| crystal | space group | case | functional | remark | result | experiment |
|---|---|---|---|---|---|---|
| rutile RuO$_2$ | - | under uniaxial strain of +0.75% in the [110] direction | GGA-PBEsol | - | D(E) averaged from about 0.2 eV below to about 0.2 eV above E$_F$ 0.580 states/eV per atom; free-carrier plasma energy averaged over all directions 3.659 eV; ρ × λ (directional average) 11.53 10⁻¹⁶ Ω m²; energy difference ΔE with respect to the unstrained lattice 0.814 meV/atom; σ (uniaxial, tension positive) 3.264 GPa | unstrained RuO2 (P42/mnm): plasma energy 5.22 eV (Drude term of Drude-Lorentz fit, bulk) |
| cubic Al | Fm$\bar{3}$m, No. 225 | at 20 gigapascals | r²SCAN | - | D(E) averaged from about 0.2 eV below to about 0.2 eV above E$_F$ 0.292 states/eV per atom; average v$_F$ 16.29 10⁵ m/s; free-carrier plasma energy averaged over all directions 12.67 eV; ρ × λ (directional average) 5.396 10⁻¹⁶ Ω m² | Al (Fm-3m) at ambient pressure: plasma energy 14.76 eV (Drude parameter), product of resistivity and mean free path 7.6 10⁻¹⁶ Ω m² (single crystal, by Fuchs' model, residual resistivity against thickness) |
| face-centered cubic Ag | - | under biaxial strain of -0.75% in the (001) plane | GGA-PBE | - | D(E) averaged from about 0.2 eV below to about 0.2 eV above E$_F$ 0.273 states/eV per atom; average v$_F$ 13.96 10⁵ m/s; free-carrier plasma energy averaged over all directions 9.016 eV; ω$_p$ (basal plane) 9.012 eV; intraband plasma frequency ω$_p$ (E ∥ c) 9.023 eV; ρ × λ (directional average) 8.625 10⁻¹⁶ Ω m² | unstrained Ag (Fm-3m): plasma energy 9.2 eV (optical constants), plasma energy 9.01 eV (from infrared optical properties) |
| α-Sc | - | - | AM05 | - | D(E) averaged from about 0.2 eV below to about 0.2 eV above E$_F$ 1.965 states/eV per atom; average v$_F$ 2.326 10⁵ m/s | - |
| face-centered cubic Rh | - | at 5 gigapascals | GGA-PBEsol | - | D(E) averaged from about 0.2 eV below to about 0.2 eV above E$_F$ 1.237 states/eV per atom; average v$_F$ 6.320 10⁵ m/s; arithmetic mean of the Voigt and Reuss shear moduli 185.2 GPa; VRH-averaged elastic modulus E 466.4 GPa; elastic stiffness constant C$_{11}$ 506.6 GPa; elastic stiffness constant C$_{12}$ 230.8 GPa | Rh (Fm-3m) at ambient pressure: shear modulus 150 GPa (298 K); Rh (fcc, Fm-3m) at ambient pressure: Young's modulus 379 GPa (293 K), C11 413 GPa (300 K), C12 194 GPa (300 K) |
| body-centered tetragonal In | - | - | GGA-PBEsol | - | D(E) averaged from about 0.2 eV below to about 0.2 eV above E$_F$ 0.448 states/eV per atom; average v$_F$ 15.11 10⁵ m/s; free-carrier plasma energy averaged over all directions 10.73 eV; ω$_p$ (basal plane) 10.92 eV; intraband plasma frequency ω$_p$ (E ∥ c) 10.34 eV; ρ × λ (directional average) 6.933 10⁻¹⁶ Ω m² | plasma energy 10.9 eV (unrestricted Drude plus two-Lorentz fit) |
| trigonal Pt$_2$Al$_3$ | P$\bar{3}$m1, No. 164 | - | GGA-PBEsol | - | D(E) averaged from about 0.2 eV below to about 0.2 eV above E$_F$ 0.173 states/eV per atom; free-carrier plasma energy averaged over all directions 5.425 eV; ω$_p$ (basal plane) 5.903 eV; intraband plasma frequency ω$_p$ (E ∥ c) 4.313 eV; ρ × λ (directional average) 17.17 10⁻¹⁶ Ω m²; basal-plane resistivity scaling figure of merit (ρ$_{0λ}$) 14.48 10⁻¹⁶ Ω m² | - |
| tetragonal W$_2$Al$_3$ | I4/mmm, No. 139 | - | GGA-PBEsol | - | D(E) averaged from about 0.2 eV below to about 0.2 eV above E$_F$ 0.493 states/eV per atom; arithmetic mean of the Voigt and Reuss shear moduli 63.93 GPa; VRH-averaged elastic modulus E 169.5 GPa; elastic stiffness constant C$_{11}$ 188.1 GPa; elastic stiffness constant C$_{12}$ 164.4 GPa; elastic stiffness constant C$_{13}$ 117.5 GPa | - |
| rocksalt TiC | - | - | MS2 | - | D(E) averaged from about 0.2 eV below to about 0.2 eV above E$_F$ 0.130 states/eV per atom | - |
| tetragonal TaCo$_2$Al | P4/mmm, No. 123 | same cell size and shape as TaRu$_2$Al | DFT-LDA | - | D(E) averaged from about 0.2 eV below to about 0.2 eV above E$_F$ 1.107 states/eV per atom; average v$_F$ 2.238 10⁵ m/s; spin polarization P close to the Fermi level 0.07 %; max. atomic spin moment m$_s$ 0.385 μB | unstrained TaCo2Al (Fm-3m): ordered moment 0.75 μB (for Co) |
| NiAs-type SnCu | P6$_3$/mmc, No. 194 | under uniaxial strain of -1% in the [0001] direction | DFT-LDA | - | D(E) averaged from about 0.2 eV below to about 0.2 eV above E$_F$ 0.315 states/eV per atom; average v$_F$ 11.77 10⁵ m/s; energy difference ΔE with respect to the unstrained lattice 0.948 meV/atom | - |
| AlB2-type TaB$_2$ | - | under uniaxial strain of -3.6% in the [11$\bar{2}$0] direction | GGA-PBEsol | - | D(E) averaged from about 0.2 eV below to about 0.2 eV above E$_F$ 0.328 states/eV per atom; average v$_F$ 8.777 10⁵ m/s; free-carrier plasma energy averaged over all directions 9.302 eV; ρ × λ (directional average) 5.620 10⁻¹⁶ Ω m²; energy difference ΔE with respect to the unstrained lattice 20.66 meV/atom; σ (uniaxial, tension positive) -21.00 GPa | - |
| hcp Re | P6$_3$/mmc, No. 194 | - | GGA-PBE | - | D(E) averaged from about 0.2 eV below to about 0.2 eV above E$_F$ 0.782 states/eV per atom; average v$_F$ 5.160 10⁵ m/s | - |
| hexagonal close-packed Lu | - | +2% axial strain along [0001] at fixed cross-section | WC | - | D(E) averaged from about 0.2 eV below to about 0.2 eV above E$_F$ 1.679 states/eV per atom; average v$_F$ 3.136 10⁵ m/s | - |
| fluorite-type NbH$_2$ | Fm$\bar{3}$m, No. 225 | - | GGA-PBE | - | D(E) averaged from about 0.2 eV below to about 0.2 eV above E$_F$ 0.335 states/eV per atom; average v$_F$ 5.381 10⁵ m/s | - |
| Na | P63/mmc | - | r²SCAN | - | D(E) averaged from about 0.2 eV below to about 0.2 eV above E$_F$ 0.456 states/eV per atom; average v$_F$ 10.87 10⁵ m/s; free-carrier plasma energy averaged over all directions 6.110 eV; ω$_p$ (basal plane) 6.107 eV; intraband plasma frequency ω$_p$ (E ∥ c) 6.117 eV; ρ × λ (directional average) 14.28 10⁻¹⁶ Ω m² | Na (Im-3m): plasma energy 5.91 eV (from optical plasma edge, core polarisation neglected), plasma energy 5.7 eV (by fitting optical data); Na (bcc, Im-3m): plasma energy 5.71 eV (optical) |
| cubic LiGa$_2$Sn | Fm$\bar{3}$m, No. 225 | same cell size and shape as LiAg$_2$Sn | DFT-LDA | doubtful | D(E) averaged from about 0.2 eV below to about 0.2 eV above E$_F$ 0.496 states/eV per atom; average v$_F$ 9.378 10⁵ m/s | - |
| cubic LiCu$_2$Al | Fm$\bar{3}$m, No. 225 | - | DFT-LDA | - | D(E) averaged from about 0.2 eV below to about 0.2 eV above E$_F$ 0.267 states/eV per atom; average v$_F$ 11.18 10⁵ m/s; arithmetic mean of the Voigt and Reuss shear moduli 48.86 GPa; VRH-averaged elastic modulus E 127.2 GPa; elastic stiffness constant C$_{11}$ 131.7 GPa; elastic stiffness constant C$_{12}$ 94.11 GPa | - |
| B2 MgLa | Pm$\bar{3}$m, No. 221 | - | GGA-PBE | - | D(E) averaged from about 0.2 eV below to about 0.2 eV above E$_F$ 1.015 states/eV per atom; average v$_F$ 3.729 10⁵ m/s; free-carrier plasma energy averaged over all directions 3.825 eV; ρ × λ (directional average) 14.33 10⁻¹⁶ Ω m² | - |
| NaTl-type LiAl | - | under biaxial strain of -1% in the (001) plane | GGA-PBEsol | - | D(E) averaged from about 0.2 eV below to about 0.2 eV above E$_F$ 0.178 states/eV per atom; average v$_F$ 5.585 10⁵ m/s; free-carrier plasma energy averaged over all directions 3.035 eV; ω$_p$ (basal plane) 2.920 eV; intraband plasma frequency ω$_p$ (E ∥ c) 3.252 eV; ρ × λ (directional average) 32.16 10⁻¹⁶ Ω m² | - |
| tetragonal WTiC | I$\bar{4}$m2, No. 119 | same cell size and shape as WMoC | GGA-PBEsol | - | D(E) averaged from about 0.2 eV below to about 0.2 eV above E$_F$ 0.527 states/eV per atom | - |
| tetragonal BaRh$_2$P$_2$ | I4/mmm, No. 139 | - | vdW-DF-cx | - | D(E) averaged from about 0.2 eV below to about 0.2 eV above E$_F$ 0.665 states/eV per atom | - |
| tetragonal LaAgSb$_2$ | P4/nmm, No. 129 | at 4 gigapascals | GGA-PBEsol | doubtful | D(E) averaged from about 0.2 eV below to about 0.2 eV above E$_F$ 0.274 states/eV per atom | - |
| D022 NbAl$_3$ | - | - | GGA-PBEsol | - | D(E) averaged from about 0.2 eV below to about 0.2 eV above E$_F$ 0.133 states/eV per atom; free-carrier plasma energy averaged over all directions 1.640 eV; ω$_p$ (basal plane) 1.586 eV; intraband plasma frequency ω$_p$ (E ∥ c) 1.743 eV; ρ × λ (directional average) 73.72 10⁻¹⁶ Ω m²; basal-plane resistivity scaling figure of merit (ρ$_{0λ}$) 79.00 10⁻¹⁶ Ω m² | - |